Simulation summary

Li$_{2}$MgSn intermetallic [P4/mmm, no. 123] was studied in PBE (remark: doubtful), where its mean Fermi velocity equals 9.775 10⁵ m/s.
A sheet of ZnGeCl$_{6}$ (on the lattice of ZnGeBr6) was studied in PBEsol, where its lowest optical phonon at the zone centre (negative if imaginary) equals 63.59 cm⁻¹.
Within PET-OMat-S (machine-learned potential), Co$_{9}$Ag intermetallic [Amm2, no. 38] is found to have a formation energy of 0.14 eV per atom.
Within TPSS, HfSnSSe$_{3}$ [P3m1, no. 156] (+2% biaxial strain in the (0001) plane, other dimensions held) is found to have a hole mass (harmonic mean over directions) of 0.292 m_e.
LiTaP$_{3}$O$_{10}$H [C2, no. 5] was studied in PBEsol, where its volume equals 13.9 Å³ per atom.
Within rigid-ion Morse (force field), NiO [R-3m] (+3% uniaxial strain along [11-20]) is found to have a volume of 9.3 Å³ per atom. Experimentally, unstrained NiO (Fm-3m) has a volume of 9.11 Å³/atom (diffraction).
MgSiO3 [R3c] was studied in PBEsol, where its volume equals 8.5 Å³ per atom. In experiments on MgSiO3 (Pbca), the volume is 10.41 Å³/atom (diffraction).
OsFeNi6 [C2/m] was studied in PBEsol, where its magnetic moment equals 0.56 μB per atom.
Within vdW-DF-C09, Mg$_{3}$P$_{2}$ (magnesium phosphide) [P-3m1, no. 164] is found to have a volume of 19.7 Å³ per atom. Experimentally, Mg3P2 (Pn-3m) has a volume of 20.75 Å³/atom (diffraction).
Within PBE+U, NaNiF$_{3}$ (sodium nickel fluoride) [Pnma, no. 62] is found to have a magnetic moment of 0.00 μB per atom. When NaNiF3 (phase not stated) is measured, the saturation moment per atom is 0.0118 μB (in a saturating field, 77 K, weak ferromagnetic moment of canted antiferromagnet).
Within EAM (force field), MgAg$_{2}$ intermetallic [Immm, no. 71] (-2.25% uniaxial strain along [001]) (remark: doubtful: it relaxed to a cell whose proportions differ from the given one's by over 8%) is found to have a lowest optical phonon at the zone centre (negative if imaginary) of 77.52 cm⁻¹.
CaZnNI [R3m] was studied in r²SCAN, where its formation energy equals -0.73 eV per atom.
Within r2SCAN+rVV10, ordered SnS$_{1.5}$Se$_{0.5}$ [Cm, no. 8] (Cm order with 42% unlike pairs) is found to have an energy relative to the Cm order with 38% unlike pairs of -0.114 meV/atom.
Y$_{2}$AsPO$_{8}$ [I-42d, no. 122] was studied in PBEsol, where its formation energy equals -2.54 eV per atom.
Within r2SCAN+D3(BJ), Al$_{3}$N$_{2}$P [Amm2, no. 38] is found to have a volume of 18.1 Å³ per atom.
CsGeBrCl2 [P4/mmm] was studied in PBE, where its formation energy equals -1.32 eV per atom.